[MACE-MPA-0 (machine-learned potential)] elemental iron [I4/mmm, tetragonal], (001) in-plane biaxial strain of -1.5%: volume = 10.1 Å³/atom; vs experiment: unstrained Fe (Im-3m): volume 11.77 Å³/atom (300 K, diffraction)
[PBEsol] CaZn2P2 [P-3m1, trigonal], (11-20) in-plane biaxial strain of -0.75%: volume = 18.3 Å³/atom; vs experiment: unstrained CaZn2P2 (P-3m1): volume 19.31 Å³/atom (diffraction)
[PBE+D3(BJ)] Sb2SSeTe, two-dimensional structure, biaxially strained in plane by +4.5%: lowest optical phonon at the zone centre (negative if imaginary) = 34.75 cm⁻¹
[LDA] HfTi3Si8 [C222], +2% biaxial strain in the (001) plane, other dimensions held: density of states within about 0.4 eV of the Fermi level = 0.360 states/eV per atom, energy relative to the unstrained cell = 13.04 meV/atom, mean in-plane stress, positive in tension = 7.443 GPa
[PBE] ZnCdSSe [Pm, monoclinic], ε_[010] = -1%, uniaxial: mean electron effective mass = 0.10 m_e
[SevenNet-l3i5 (machine-learned potential)] rhombohedral bismuth iron oxide [R3c, rhombohedral], (0001) in-plane biaxial strain of +1%: volume = 13.1 Å³/atom; vs experiment: unstrained BiFeO3 (R3c): volume 12.36 Å³/atom (296 K, diffraction)
[MACE-MPA-0 (machine-learned potential)] NbSi4CGe4 [R3m]: shear modulus (Hill average) = 19.50 GPa, Young's modulus (Hill average) = 53.72 GPa, elastic constant C11 = 90.12 GPa, elastic constant C12 = 57.38 GPa, elastic constant C13 = 57.56 GPa, elastic constant C33 = 150.0 GPa
[PBEsol] Ti2NbN3 [P-3m1, trigonal], (0001) in-plane biaxial strain of -1.5%: density of states within about 0.2 eV of the Fermi level = 0.444 states/eV per atom
[MACE-MPA-0 (machine-learned potential)] HfZr3Cr2N6 [P-3m1, trigonal]: formation energy = -1.00 eV/atom
[PBEsol] trigonal tellurium [P3121, trigonal] (remark: doubtful): elastic constant C44 = 48.23 GPa, Poisson's ratio (Hill average) = 0.235, longitudinal speed of sound in a polycrystal = 3.272 km/s, transverse speed of sound in a polycrystal = 1.925 km/s, elastic Debye temperature = 200.3 K; vs experiment: C44 31.3 GPa (single crystal, 295 K, sound velocity), Poisson's ratio 0.33 (hexagonal), longitudinal speed of sound 2610 m/s, transverse speed of sound 1.41 km/s (polycrystal, 98% dense, ultrasonic pulse-echo), Debye temperature 152 K (calorimetric, limit T to 0 K)
[PET-OMat-S (machine-learned potential)] PtSe2, sheet: mean in-plane Young's modulus of the sheet = 54.86 N/m
[PBE] NbSi4C3Ge2 [P3m1, trigonal]: computed band gap = 0.00 eV